Calculated properties

Task: estimate the DFT (r2SCAN) result for PdLiH2 [I4_1/amd, no. 141].
Answer: bulk modulus 91 GPa

Q: What does DFT (r2SCAN) give for PbPt8 [P-31m, no. 162]?
A: The magnetic moment is 0.00 μB per atom.

Task: estimate the DFT (r2SCAN) result for a (101)-oriented Pt2NiSi6 surface [Immm, no. 71] (NM calculation).
Answer: surface energy 0.88 J/m²

Q: What does HSE06+D3 give for Sn2Ga14Mg12Se21S14 [P-3, no. 147]?
A: The formation energy is -1.05 eV per atom.

Q: What does r2SCAN+rVV10 give for PdHgO2 [C2/m, no. 12]?
A: The formation energy is -0.48 eV per atom.

Q: What does r2SCAN+U ΔSCF, scaled to measurement give for GaYLiPN4 [I-4, no. 82]?
A: The estimated energy of Ce³⁺'s lowest 4f-5d absorption is 2.83 eV.

Q: What does r2SCAN+rVV10 give for CsAgTe [Pmma]?
A: The density is 5.14 g/cm³, the energy above competing phases is 42 meV/atom and the cohesive energy is 2.87 eV/atom.

Task: estimate the DFT (r2SCAN) result for Pb2Zr5B8 [P-6m2, no. 187].
Answer: magnetic moment 0.00 μB per atom

Task: estimate the DFT (r2SCAN) result for a (110)-oriented Ba3BN3 surface [P4/mmm, no. 123].
Answer: ionization energy 2.18 eV

Q: What does r2SCAN+rVV10 give for the (211) surface of Ba2SrBeO4 [C2/c] (atoms: as cut)?
A: The semilocal ionisation energy is 2.08 eV and the semilocal electron affinity is -1.21 eV.

Task: estimate the DFT (r2SCAN) result for a (001)-oriented OsMn31N32 surface [Pm-3m, no. 221] (slab: large).
Answer: adsorption energy of N by r2SCAN 1.56 eV, adsorption energy of O by r2SCAN 1.62 eV and adsorption energy of N less that of O by r2SCAN -0.06 eV

Q: What does r2SCAN+rVV10 give for a (10-11)-oriented Th2CsAs2P surface [P6_3mc, no. 186] (remark: may be polar)?
A: The surface energy is 0.99 J/m².

Task: estimate the the study of a defect (r2SCAN, against HSE06's band edges, with one trapped carrier's self-interaction removed) result for lithium on the magnesium site in HgMgO2 [R-3m, no. 166].
Answer: defect's formation energy in mid-gap, under the growth that favours it 1.51 eV

Q: What does DFT (r2SCAN) give for cubic MgRbF3?
A: The hole self-trapping energy is 1.31 eV, the depth of the self-trapped hole's level is 4.02 eV and the hole hopping barrier is 0.12 eV.

Task: estimate the DFT (r2SCAN) result for KLiMgTe2 [I-4m2].
Answer: holes' distance to the next band at their edge 0.76 eV

Q: What does DFT (r2SCAN) give for a (010)-oriented Cd3Na14Sb4O20 surface [P1, no. 1] (remark: may be polar)?
A: The surface energy is 0.89 J/m².

In the lab, Sr3P2O8 (R-3m) shows a volume of 12.76 Å³/atom (diffraction).
Q: What does hybrid DFT (HSE06) give for alpha-Sr3P2O8 [R-3m, no. 166]?
A: The volume is 12.9 Å³ per atom.

Q: What does r2SCAN with the RPA's correction give for a neutral nitrogen-site vacancy in WTaN2 [P-6m2, no. 187]?
A: The energy of a vacancy of N with the RPA's correction is 1.19 eV.

Q: What does DFT (r2SCAN) give for KLaVO4 [P4/nmm]?
A: The bulk modulus is 98 GPa.

Q: What does r2SCAN+U, at the ground state's structure give for Li2LaAlO4 [P3121]?
A: The estimated depth of Ce³⁺'s 5d level below the conduction band is 0.46 eV.

Q: What does HSEsol give for Bi5Ag6Cs12ICl36 [C2/m, no. 12]?
A: The magnetic moment is 0.00 μB per atom.

Q: What does DFT (r2SCAN) give for β-Mn-type Al2Mo3C?
A: The volume is 13.4 Å³ per atom.

Q: What does DFT (r2SCAN) give for a (0001)-oriented PbGa3Ni3 surface [P-3m1, no. 164] (NM calculation)?
A: The surface energy is 0.13 J/m².

Task: estimate the hybrid DFT (HSE06) result for WPN [P-6m2, no. 187].
Answer: theoretical band gap 0.00 eV

As measured, MgSe (NaCl type (B1), Fm-3m) has a formation enthalpy of -272 kJ/mol (298 K).
Q: What does hybrid DFT (HSE06) give for B3 MgSe?
A: The formation energy is -1.41 eV per atom.

Task: estimate the DFT (r2SCAN) result for a (100)-oriented Au2CuCa2 surface [C2/c, no. 15] (slab: large).
Answer: adsorption energy of C by r2SCAN 3.39 eV, adsorption energy of CO by r2SCAN -1.12 eV and adsorption energy of C less that of CO by r2SCAN 4.52 eV

Q: What does DFT (r2SCAN) give for the (0001) surface of Ni6GeSi2 [P-62m] (no spin)?
A: The surface energy is 1.84 J/m².

Q: What does DFT (r2SCAN) give for Si2AsH4 [R-3, no. 148]?
A: The formation energy is -0.01 eV per atom.

Q: What does DFT (r2SCAN) give for the (001) surface of Ti2AuN [P4/nmm]?
A: The surface energy is 0.92 J/m².

Q: What does DFT (r2SCAN) give for Bi3SnAlMn4 [Cm, no. 8]?
A: The density is 8.06 g/cm³, the cohesive energy is 2.94 eV/atom and the states at Fermi level is 0.521 per eV per atom.

Q: What does DFT (r2SCAN) give for the (10-10) surface of Li2PtSi3 [P63/mmc]?
A: The surface energy is 1.07 J/m².

Q: What does DFT (r2SCAN) give for Ga2Pt4Ni [Ibam, no. 72]?
A: The energy above competing phases is 77 meV/atom and the states at Fermi level is 0.42 per eV per atom.